Calculated properties

crystal  space group  case  method  remark  result  observed
orthorhombic GeNi  -  -0.8% (010) biaxial strain  GGA-PBEsol  -  density of states within about 0.2 eV of the Fermi level 0.298 states/eV per atom; energy relative to the unstrained cell 0.551 meV/atom; mean in-plane stress, positive in tension -1.106 GPa  -
BPt2  P6_3/mmc  +1.5% (0001) biaxial strain  HSE06 hybrid DFT  -  density of states within about 0.2 eV of the Fermi level 0.457 states/eV per atom; energy relative to the unstrained cell 5.481 meV/atom; mean in-plane stress, positive in tension 4.750 GPa  -
AcLuSe3  Cmcm  -  GGA-PBEsol  -  formation energy -1.95 eV/atom  -
F6FePt  R-3  -  r2SCAN+rVV10  -  volume 12.2 Å³/atom  -
L12 GeNi3  -  -4.5% biaxial strain in (111), no Poisson relaxation  r2SCAN meta-GGA  -  mean distance to the nearest neighbour 2.386 Å; shortest distance from Ni to its first shell of neighbours 2.386 Å; longest distance from Ni to its first shell of neighbours 2.461 Å  -
LT-Mo2O8Zr  -  +1.6% (001) biaxial strain  HSE06 hybrid DFT  -  computed smallest direct gap 4.856 eV  -
La2NaRbTe4  P2/m  -  HSE06 hybrid DFT  -  mean distance from the Rb site to its 6 nearest neighbours 3.556 Å  -
AlGaN2  P4/mmm  3 + 3 superlattice  r2SCAN meta-GGA  -  volume 8.8 Å³/atom  -
Cd2Pb2S3Se  C2  -  HISS  -  computed band gap 1.18 eV  -
Ag2PbSTe2  Cmc2_1  with the lattice vectors of Ag2GeSTe2  MS2  -  density of states within about 0.4 eV of the Fermi level 0.415 states/eV per atom  -
Ni2SnTa  Fm-3m  -  HSE06 hybrid DFT  -  volume 14.4 Å³/atom  -
CuMg3Sr6Zn2  Cmmm  -  r2SCAN+D4  -  density of states within about 0.4 eV of the Fermi level 0.777 states/eV per atom  -
Mo4SSe6Te  Cm  -  r2SCAN+rVV10  -  hole mass (harmonic mean over directions) 0.964 m_e; energy of mixing from Mo2SSe3 and Mo2TeSe3 in the C2/m structure 2.641 meV/atom  -
HgK2Se4Sn  I-42m  +1.5% (001) biaxial strain  GGA-PBEsol  -  volume 28.6 Å³/atom  unstrained HgK2Se4Sn (I-42m): volume 28.27 Å³/atom (diffraction)
B4InTi3  Pmmm  -  r2SCAN+SOC  -  computed band gap 0.00 eV  -
Al6As5N  P31m  -  GGA-PBEsol  -  formation energy -0.52 eV/atom  -
ordered Mg0.2Zn0.8Se  I-4m2  with the lattice vectors of MgZn4S5  r2SCAN meta-GGA  without LO-TO splitting  highest zone-center phonon frequency 405 cm-1  -
CdZnSe2  Pmc21  -  GGA-PBEsol  without LO-TO splitting  highest zone-center phonon frequency 217 cm-1  -
NbNi2  Cmcm  -0.8% (001) biaxial strain  HSE06 hybrid DFT  doubtful; without LO-TO splitting  highest zone-center phonon frequency 263 cm-1  -
HfPd3Zn2  P4/mmm  -  MACE-MPA-0 (machine-learned potential)  without LO-TO splitting  highest zone-center phonon frequency 182 cm-1  -
Nb2Pt  I4/mcm  -1.6% (001) biaxial strain  GGA-PBEsol  -  density of states within about 0.2 eV of the Fermi level 0.972 states/eV per atom; energy relative to the unstrained cell 12.71 meV/atom; mean in-plane stress, positive in tension -7.386 GPa  -
AgIn5S8  P-42m  -  r2SCAN meta-GGA  -  formation energy -0.70 eV/atom  -
BaLa2O6Sn  R3  uniaxial strain ∥ [0001]: +3%  HSE06 hybrid DFT  -  computed smallest direct gap 4.944 eV  -
ZnHgTeSe  Cm  -  mTASK  -  mean electron effective mass 0.08 m_e  -
SrCa2Au  P4mm  -  r2SCAN+SOC  -  formation energy -0.42 eV/atom  -
trigonal Se  -  +1.5% (0001) biaxial strain  r2SCAN+D3(BJ)  without LO-TO splitting  highest zone-center phonon frequency 239 cm-1  unstrained Se (trigonal, P3121): highest zone-centre phonon 237 cm⁻¹ (A1 Raman)
InSZr2  R3m  -  GGA-PBEsol  -  resistivity times mean free path, ρλ (mean over directions) 16.88 10⁻¹⁶ Ω m²; resistivity times mean free path, ρλ (in the basal plane) 13.24 10⁻¹⁶ Ω m²; resistivity times mean free path, ρλ (along c) 37.50 10⁻¹⁶ Ω m²; Poisson's ratio (Hill average) 0.288; longitudinal speed of sound in a polycrystal 5.213 km/s; transverse speed of sound in a polycrystal 2.843 km/s  -
Ag2CO3  P2_1/m  -  PET-OMat-S+D3(BJ) (machine-learned potential)  -  lowest optical phonon at the zone centre (negative if imaginary) 18.24 cm⁻¹  -
AgCaISe  R-3m  -  HSE06+D3  -  computed band gap 2.52 eV  -
Ge2La2NbTi  P-4m2  -  r2SCAN+D3(BJ)+SOC  -  density of states within about 0.2 eV of the Fermi level 0.888 states/eV per atom  -
BiF6Tl  R-3  +2.4% (10-10) biaxial strain  PET-OMat-S (machine-learned potential)  -  volume 20.6 Å³/atom  -
Br2INbO  C2  -  PBEsol+DMFT  -  largest lasting moment of a d shell in the paramagnet 0.000 μB; largest instantaneous moment of a d shell 1.531 μB  -